{"formula": "Pt2 Si1", "sg": "I4/mmm", "case": "(001)-plane biaxial strain: -0.5%", "measured": "unstrained Pt2 Si1 (I4/mmm): volume = 15.49 Å³/atom (diffraction)", "xc": "GGA-PBE", "mean atomic volume [Å^3/atom]": 16}